Computed values

DFT-PBE run on Ni1 O4 W1 (No. 13), spin polarization neglected finished: cell volume per atom = 11 Å3/atom [lab value: Ni1 O4 W1 (P2/c): volume = 10.65 Å³/atom (diffraction)]
RPBE run on Br2 P1 Pb2 Rb1 (No. 187), (0001)-plane biaxial strain: +2% finished: cell volume per atom = 37 Å3/atom
DFT-r2SCAN run on Si5 Sn1 (No. 156) finished: cell volume per atom = 22 Å3/atom
optB88-vdW run on Au1 Pd2 (No. 63), P = 4 GPa finished: cell volume per atom = 16 Å3/atom